Benchmark for C12H22Co5O14 (P-1)

Volume. Calculations give 8.81 Å³/atom with r²SCAN+rVV10. Experiment gives 9.26 Å³/atom (293 K, diffraction).